At the HISS level, a neutral Ar interstitial in KNaTeBr6 in P312 (27-atom cell) shows a theoretical widest band gap in the vicinity of the Fermi level of 3.431 eV and a theoretical highest occupied to lowest unoccupied eigenvalue gap of 3.431 eV.
At the DFT (PBEsol) level, Re substituting for Ga in spinel ZnGa2O4 in Fd-3m (6.25% Re) (remark: doubtful: the moment doesn't fit the electron count, so bands are partly filled on this k-mesh) shows a theoretical widest band gap in the vicinity of the Fermi level of 2.181 eV and a theoretical highest occupied to lowest unoccupied eigenvalue gap of 0.000 eV.
According to M06-SX, CN in Pnnm has a theoretical widest band gap in the vicinity of the Fermi level of 5.732 eV and a theoretical highest occupied to lowest unoccupied eigenvalue gap of 5.732 eV.
At the optB88-vdW level, In substituting for Ge in Zn2Ge2PAs3 in C2 (1 in 8) shows a theoretical widest band gap in the vicinity of the Fermi level of 0.303 eV and a theoretical highest occupied to lowest unoccupied eigenvalue gap of 0.000 eV.
As measured, undoped Bi4Si3O12 (I-43d) has an optical gap of 4.35 eV (single crystal, transmission cut-off wavelength). According to DD-RSH-CAM, V substituting for Si in Bi4Si3O12 in I-43d (1 in 6) (remark: doubtful) has a theoretical widest band gap in the vicinity of the Fermi level of 5.597 eV.
At the hybrid DFT (HSE06) level, AgAsCu2S4 in I-42m shows a theoretical widest band gap in the vicinity of the Fermi level of 1.203 eV and a theoretical highest occupied to lowest unoccupied eigenvalue gap of 1.203 eV.
At the HSE06+D3(BJ) level, HTaTe2 in R3m shows a theoretical widest band gap in the vicinity of the Fermi level of 1.840 eV and a theoretical highest occupied to lowest unoccupied eigenvalue gap of 1.840 eV.
According to GFN1-xTB (tight binding), a neutral sulfur interstitial (S(i)) in MoS3Se5W3 in Pm (supercell size: 24 atoms) (remark: doubtful: it relaxed to a cell whose proportions differ from the given one's by over 8%) has a theoretical widest band gap in the vicinity of the Fermi level of 0.586 eV and a theoretical highest occupied to lowest unoccupied eigenvalue gap of 0.586 eV.
As measured, MgSiO3 (enstatite, Pbca) has a band gap of 8.8 eV (300 K, normal-incidence specular reflectance). At the DSH level, magnesium metasilicate ilmenite shows a theoretical widest band gap in the vicinity of the Fermi level of 10.14 eV and a theoretical highest occupied to lowest unoccupied eigenvalue gap of 10.14 eV.
At the MS1 level, Hf4S6Se4Zr in P3m1 shows a theoretical widest band gap in the vicinity of the Fermi level of 0.879 eV and a theoretical highest occupied to lowest unoccupied eigenvalue gap of 0.879 eV.
According to DFT-LDA, a neutral Al-on-Ga antisite in In2GaAlN4 in P-42m (32-atom cell) has a theoretical widest band gap in the vicinity of the Fermi level of 0.862 eV and a theoretical highest occupied to lowest unoccupied eigenvalue gap of 0.862 eV.
At the HISS level, C substituting for Se in Bi2O2Se in I4/mmm (1 in 5) shows a theoretical widest band gap in the vicinity of the Fermi level of 1.653 eV and a theoretical highest occupied to lowest unoccupied eigenvalue gap of 1.653 eV.
According to r²SCAN50, selenium replacing tellurium (SeTe) in Sb2TeZn in R3m (1 out of 7) has a theoretical widest band gap in the vicinity of the Fermi level of 1.901 eV and a theoretical highest occupied to lowest unoccupied eigenvalue gap of 1.901 eV.
According to r²SCAN+D3(BJ), Br substituting for Se in Pt5S8Se2 in P-3m1 (1 in 6) has a theoretical widest band gap in the vicinity of the Fermi level of 0.576 eV and a theoretical highest occupied to lowest unoccupied eigenvalue gap of 0.000 eV.
As measured, undoped CuGaS2 (chalcopyrite, I-42d) has a band gap of 2.43 eV. According to hybrid DFT (HSE06), tantalum replacing gallium (TaGa) in chalcopyrite copper gallium sulfide (1 out of 8) has a theoretical widest band gap in the vicinity of the Fermi level of 0.794 eV, a theoretical highest occupied to lowest unoccupied eigenvalue gap of 0.750 eV, a total magnetic moment per cell of 2 μB and a largest on-site spin moment of 1.247 μB.
Measurements on Mg2GeO4 (spinel, Fd-3m) find an optical gap of 5.1 eV (film, spectroscopic ellipsometry). According to TASK, magnesium orthogermanate in I41/amd has a theoretical widest band gap in the vicinity of the Fermi level of 5.290 eV and a theoretical highest occupied to lowest unoccupied eigenvalue gap of 5.290 eV.
At the DFT-LDA level, selenium replacing arsenic (SeAs) (next to 3 Al and 1 Ga) in Al4As4GaP in Cm (1 out of 20) shows a theoretical widest band gap in the vicinity of the Fermi level of 1.501 eV and a theoretical highest occupied to lowest unoccupied eigenvalue gap of 0.000 eV.
According to hybrid DFT (HSE06), arsenic replacing selenium (AsSe) in GaKSe2 in C2/c (1 out of 16) has a theoretical widest band gap in the vicinity of the Fermi level of 1.556 eV, a theoretical highest occupied to lowest unoccupied eigenvalue gap of 1.422 eV, a total magnetic moment per cell of 1 μB and a largest on-site spin moment of 0.430 μB.
According to r²SCAN+D3(BJ), Ge substituting for Ga (site 1 of 4) in Ga4TeSe3 in P63mc (4.17% Ge) has a theoretical widest band gap in the vicinity of the Fermi level of 0.589 eV and a theoretical highest occupied to lowest unoccupied eigenvalue gap of 0.000 eV.
At the N12 level, a neutral tellurium-site vacancy (VTe) in HgSe2TeZn2 in P3m1 (supercell size: 24 atoms) shows a theoretical widest band gap in the vicinity of the Fermi level of 0.843 eV and a theoretical highest occupied to lowest unoccupied eigenvalue gap of 0.843 eV.
According to mBEEF, CdHg3S6Zn2 in P3m1 has a theoretical widest band gap in the vicinity of the Fermi level of 0.778 eV and a theoretical highest occupied to lowest unoccupied eigenvalue gap of 0.778 eV.
As measured, undoped BaFS (C2/m) has a band gap of 2.7 eV (optical reflectance). According to DFT (r2SCAN), lanthanum replacing barium (LaBa) in BaFS in C2/m (1 out of 8) has a theoretical widest band gap in the vicinity of the Fermi level of 1.119 eV and a theoretical highest occupied to lowest unoccupied eigenvalue gap of 1.119 eV.
As measured, CdTe (wurtzite, P63mc) has a band gap of 1.53 eV (nanostructure, micro-photoluminescence). At the hybrid DFT (HSE06) level, tin replacing cadmium (SnCd) in wurtzite cadmium telluride (1 out of 18) shows a theoretical widest band gap in the vicinity of the Fermi level of 1.052 eV and a theoretical highest occupied to lowest unoccupied eigenvalue gap of 1.052 eV.
At the AM05 level, Pb4SSeTe2 in R-3m shows a theoretical widest band gap in the vicinity of the Fermi level of 0.638 eV and a theoretical highest occupied to lowest unoccupied eigenvalue gap of 0.638 eV.